First-principles data

[DFT-LDA] orthorhombic InAl₃P₂As₂ (space group Amm2, #38): volume = 22.3 Å³/atom
[GGA-PBEsol] SrTl2P2 (space group P63/mmc): volume = 27.1 Å³/atom
[GGA-PBEsol] tetragonal Li₂TlI₃ (lithium thallium iodide) (space group P4̄m2, #115): volume = 32.9 Å³/atom
[rSCAN] Al: volume = 15.9 Å³/atom [measured: volume 16.41 Å³/atom (diffraction)]
[r²SCAN] monoclinic Sr₂Lu₂Cu₂Se₃S₃ (space group Cm, #8), -1.5% [010] uniaxial strain: volume = 22.3 Å³/atom
[OFR2] rhombohedral Cu₃NbSe₃Te (space group R3m, #160): volume = 22.9 Å³/atom
[PET-OMAD-S (machine-learned potential)] orthorhombic HfZrO₄ (hafnium zirconium oxide) (space group Pmmn, #59), superlattice period 2 + 2: volume = 11.0 Å³/atom
[r²SCAN+rVV10] Si3P4 (space group Fd-3m): volume = 17.0 Å³/atom
[SevenNet-0 (machine-learned potential)] orthorhombic Sr-Ag-In compound SrAgIn (space group Imm2, #44): volume = 28.4 Å³/atom
[r²SCAN+D3(BJ)-ATM] rhombohedral V-Mo compound V₂Mo₃ (space group R3̄m, #166): volume = 14.5 Å³/atom
[r²SCAN+rVV10] monoclinic OsInOCl₄ (space group C2/m, #12): volume = 20.7 Å³/atom
[GAM] trigonal Ba-Mg-Pd-Zn compound BaMgPd₂Zn₂ (space group P3̄m1, #164), under biaxial strain of +1% in the (112̄0) plane: volume = 23.4 Å³/atom